## W$_2$Mo$_2$S$_5$Se$_3$ in No. 156
LDA results
computed direct band gap: 0.882 eV

## ZrTiGe$_2$S$_8$ in No. 71
PBE results
E$_{form}$: -0.7 eV atom⁻¹

## CrTiSiN in No. 160, -2% biaxial strain in the (0001) plane
MACE-MPA-0 (machine-learned potential) results
volume per atom: 11 Å³/atom

## ScGe$_2$SbTe$_5$ in No. 156
rVV10 results
second-order elastic constant C$_{33}$: 65.75 GPa
second-order elastic constant C$_{44}$: 26.06 GPa

## cubic BaTiO3 in Pm-3m, -0.5% uniaxial strain along [110]
rigid-ion Morse (force field) results
volume per atom: 13 Å³/atom
experiment: unstrained BaTiO3 (Pm-3m): volume 12.87 Å³/atom (diffraction)

## CuMgO2, sheet, on the lattice of SnMgO2
PBE results
work function: 5.6 eV

## B2 RuSi
PBE results
volume per atom: 13 Å³/atom

## Ca3Ga2O5Cl2 in I4/mmm
r²SCAN+rVV10 results
computed band gap E$_g$: 3.3 eV

## hafnium titanium silicide (HfTiSi$_4$) in No. 38, -3% biaxial strain in the (001) plane
PET-OMat-S (machine-learned potential) results
strain energy per atom: 26.95 meV/atom
avg. in-plane stress (+ = tension): -9.688 GPa

## IrCoAl2 in Fm-3m, +2% uniaxial strain along [111], other dimensions held
MACE-MPA-0 (machine-learned potential) results
strain energy per atom: 5.727 meV/atom
uniaxial stress σ (positive in tension): 6.896 GPa

## scandium aluminum nitride (ScAlN$_2$) in No. 123, -1.6% biaxial strain in the (110) plane
PBEsol results
out-of-plane strain normal to (110): 1.010 %

## InGa$_3$N$_3$Sb in No. 156
rev-vdW-DF2 results
volume per atom: 16 Å³/atom

## lutetium scandium aluminum oxide (Lu$_2$ScAlO$_6$) in No. 87
mBJ results
remark: doubtful
directionally averaged hole effective mass (harmonic mean): 1.596 m0

## C, ultrathin sheet, +2.25% uniaxial strain in its plane, at right angles to a shortest lattice vector, other dimensions held
LDA results
strain energy per atom: 12.76 meV/atom
σ$_{2D}$ (uniaxial, tensile positive): 7.848 N/m

## cadmium mercury sulfide (CdHgS$_2$) in No. 115
PBE results
volume per atom: 26 Å³/atom

## 2H-WSe$_2$, -3% uniaxial strain along [0001]
PBE+D3(BJ) results
remark: without LO-TO splitting
highest phonon wavenumber at q = 0 (without LO–TO splitting): 308 cm⁻¹
experiment: unstrained WSe2 (P63/mmc): highest zone-centre phonon 310 cm⁻¹ (resonant Raman scattering)